formula & symmetry & system & functional & result & experimental value \\
\hline
C (carbon) & - & two-dimensional structure, bilayer, parallel stacking, C above a hollow site & rev-vdW-DF2 & unit-cell parameter a 2.468 Å; average nearest-neighbor distance 1.425 Å; vertical distance between the top and bottom atoms 3.332 Å; distance between the centres of the two layers 3.332 Å & - \\
Pd (palladium) & Fm-3m & - & GGA-PBE & unit-cell parameter a 3.942 Å; ρ 11.54 g/cm^3; average nearest-neighbor distance 2.787 Å; average nearest-neighbor distance around Pd (CN = 12) 2.787 Å & a = 3.91 Å (fcc), density = 12.02 g/cm³ (cubic, 293 K) \\
GeSe (germanium(II) selenide) & - & two-dimensional structure & rev-vdW-DF2 & unit-cell parameter a 3.636 Å; average nearest-neighbor distance 2.547 Å; vertical distance between the top and bottom atoms 1.442 Å & - \\
ZnIn$_2$S$_4$ (zinc thioindate) & - & two-dimensional structure, bilayer, 0° twist, S over deeper-lying S & PBE+D3(BJ) & unit-cell parameter a 3.878 Å; average nearest-neighbor distance 2.439 Å; vertical distance between the top and bottom atoms 21.72 Å; distance between the centres of the two layers 12.24 Å & - \\
VSSe & - & two-dimensional structure, 2L, θ = 180°, Se atop V & PBE+D3(BJ) & unit-cell parameter a 3.223 Å; average nearest-neighbor distance 2.386 Å; vertical distance between the top and bottom atoms 9.005 Å; distance between the centres of the two layers 5.941 Å & - \\
GeBi2SeTe3 & - & sheet & rev-vdW-DF2 & unit-cell parameter a 4.252 Å; average nearest-neighbor distance 2.996 Å; vertical distance between the top and bottom atoms 11.04 Å & - \\
SnZnSe2 & - & sheet, two layers, parallel, Se over a hollow & PBE+D3(BJ) & unit-cell parameter a 3.997 Å; average nearest-neighbor distance 2.563 Å; vertical distance between the top and bottom atoms 12.76 Å; distance between the centres of the two layers 7.874 Å & - \\
CoTe$_2$ (cobalt ditelluride) & - & two-dimensional structure & rev-vdW-DF2 & unit-cell parameter a 3.595 Å; average nearest-neighbor distance 2.543 Å; vertical distance between the top and bottom atoms 2.939 Å & - \\
BaZnNF & P4/nmm & - & GGA-PBE & unit-cell parameter a 3.833 Å; lattice constant c 9.026 Å; ρ 5.902 g/cm^3; average nearest-neighbor distance 2.395 Å; average nearest-neighbor distance around Ba (CN = 4) 2.595 Å & - \\
Bi$_2$Se$_3$ (dibismuth triselenide) & - & two-dimensional structure, bilayer, 0° twist, Se atop Bi & PBE+D3(BJ) & unit-cell parameter a 4.121 Å; average nearest-neighbor distance 2.898 Å; vertical distance between the top and bottom atoms 16.88 Å; distance between the centres of the two layers 9.848 Å & - \\
InGaS$_2$ & - & two-dimensional structure, 180°-twisted bilayer with S in the hollow position & PBE+D3(BJ) & unit-cell parameter a 3.728 Å; average nearest-neighbor distance 2.447 Å; vertical distance between the top and bottom atoms 12.83 Å; distance between the centres of the two layers 7.882 Å & - \\
MoSe2 & - & sheet, two layers, parallel, Se over Se & PBE+D3(BJ) & unit-cell parameter a 3.277 Å; average nearest-neighbor distance 2.528 Å; vertical distance between the top and bottom atoms 10.36 Å; distance between the centres of the two layers 7.007 Å & - \\
SbGaSe$_2$Te & - & two-dimensional structure & PBE+D3(BJ) & unit-cell parameter a 3.929 Å; average nearest-neighbor distance 2.764 Å; vertical distance between the top and bottom atoms 6.621 Å & - \\
NiBr2 & - & sheet, two layers, turned 180°, Br over Br & PBE+D3(BJ) & unit-cell parameter a 3.636 Å; average nearest-neighbor distance 2.530 Å; vertical distance between the top and bottom atoms 9.405 Å; distance between the centres of the two layers 6.577 Å & - \\
MgCd3S4 & P-43m & - & GGA-PBE & unit-cell parameter a 5.870 Å; ρ 4.021 g/cm^3; average nearest-neighbor distance 2.507 Å; average nearest-neighbor distance around S (CN = 4) 2.542 Å & - \\
Ga$_4$P$_3$As & Amm2 & - & GGA-PBE & unit-cell parameter a 3.935 Å; lattice parameter b 7.870 Å; lattice constant c 11.12 Å; ρ 4.307 g/cm^3; average nearest-neighbor distance 2.395 Å; average nearest-neighbor distance around Ga (CN = 4) 2.409 Å & - \\
Al$_2$SeS & - & two-dimensional structure, bilayer, parallel stacking, Se above a hollow site & PBE+D3(BJ) & unit-cell parameter a 3.639 Å; average nearest-neighbor distance 2.385 Å; vertical distance between the top and bottom atoms 12.83 Å; distance between the centres of the two layers 8.007 Å & - \\
CeLaTa$_2$S$_2$ & P4mm & - & GGA-PBE & unit-cell parameter a 3.895 Å; lattice constant c 9.519 Å; ρ 8.108 g/cm^3; average nearest-neighbor distance 2.764 Å; average nearest-neighbor distance around S (CN = 5) 2.806 Å & - \\
TaS$_2$ (tantalum disulphide) & - & two-dimensional structure, 2L, θ = 180°, S atop Ta & PBE+D3(BJ) & unit-cell parameter a 3.306 Å; average nearest-neighbor distance 2.469 Å; vertical distance between the top and bottom atoms 9.172 Å; distance between the centres of the two layers 6.034 Å & - \\
BiSbSe$_2$Te & - & two-dimensional structure, 2L, θ = 180°, Se atop Sb & PBE+D3(BJ) & unit-cell parameter a 4.141 Å; average nearest-neighbor distance 2.897 Å; vertical distance between the top and bottom atoms 17.06 Å; distance between the centres of the two layers 9.824 Å & - \\
Bi$_2$SeTe$_2$ & - & two-dimensional structure, bilayer, 0° twist, Te atop Se & PBE+D3(BJ) & unit-cell parameter a 4.275 Å; average nearest-neighbor distance 3.049 Å; vertical distance between the top and bottom atoms 17.18 Å; distance between the centres of the two layers 9.941 Å & - \\
In$_2$AlGaO$_6$ & R3 & - & GGA-PBE & unit-cell parameter a 5.265 Å; lattice constant c 13.80 Å; ρ 6.353 g/cm^3; average nearest-neighbor distance 1.976 Å; average nearest-neighbor distance around In (CN = 6) 2.209 Å & - \\
TaNbC & P3m1 & - & GGA-PBE & unit-cell parameter a 3.129 Å; lattice constant c 4.974 Å; ρ 11.26 g/cm^3; average nearest-neighbor distance 2.196 Å; average nearest-neighbor distance around Ta (CN = 3) 2.194 Å & - \\
WTe$_2$ (tungsten(IV) telluride) & - & two-dimensional structure, 2L, θ = 180°, Te atop Te & rev-vdW-DF2 & unit-cell parameter a 3.532 Å; average nearest-neighbor distance 2.735 Å; vertical distance between the top and bottom atoms 11.43 Å; distance between the centres of the two layers 7.785 Å & - \\
Mo$_2$S$_3$Se & P3m1 & - & PBE+D3(BJ) & unit-cell parameter a 3.179 Å; lattice constant c 12.23 Å; ρ 5.694 g/cm^3; average nearest-neighbor distance 2.421 Å; average nearest-neighbor distance around Mo (CN = 6) 2.432 Å & - \\
NaMgAs & P4/nmm & - & GGA-PBEsol & unit-cell parameter a 4.376 Å; lattice constant c 7.119 Å; ρ 2.978 g/cm^3; average nearest-neighbor distance 2.775 Å; average nearest-neighbor distance around As (CN = 9) 2.974 Å & a = 4.422, c = 7.138 Å (diffraction) \\
Ge$_2$P$_2$Te & - & two-dimensional structure, bilayer, parallel stacking, P over P & PBE+D3(BJ) & unit-cell parameter a 3.598 Å; average nearest-neighbor distance 2.379 Å; vertical distance between the top and bottom atoms 19.00 Å; distance between the centres of the two layers 10.85 Å & - \\
GeSSe & - & sheet, two layers, turned 180°, Se over Se & PBE+D3(BJ) & unit-cell parameter a 3.512 Å; average nearest-neighbor distance 2.481 Å; vertical distance between the top and bottom atoms 8.692 Å; distance between the centres of the two layers 5.787 Å & - \\
Bi2SSe2 & - & sheet, two layers, parallel, Se over S & PBE+D3(BJ) & unit-cell parameter a 4.079 Å; average nearest-neighbor distance 2.874 Å; vertical distance between the top and bottom atoms 16.26 Å; distance between the centres of the two layers 9.419 Å & - \\
Pt$_2$SeTe & - & two-dimensional structure, 2L, θ = 180°, Se atop Pt & PBE+D3(BJ) & unit-cell parameter a 3.837 Å; average nearest-neighbor distance 2.528 Å; vertical distance between the top and bottom atoms 10.65 Å; distance between the centres of the two layers 6.681 Å & - \\
PbSnSTe & Pmm2 & - & GGA-PBE & unit-cell parameter a 4.363 Å; lattice parameter b 6.232 Å; lattice constant c 4.700 Å; ρ 6.310 g/cm^3; average nearest-neighbor distance 2.943 Å; average nearest-neighbor distance around Te (CN = 6) 3.188 Å & - \\
MoSeTe & - & two-dimensional structure, 2L, θ = 180°, Te atop Mo & PBE+D3(BJ) & unit-cell parameter a 3.383 Å; average nearest-neighbor distance 2.595 Å; vertical distance between the top and bottom atoms 10.10 Å; distance between the centres of the two layers 6.603 Å & - \\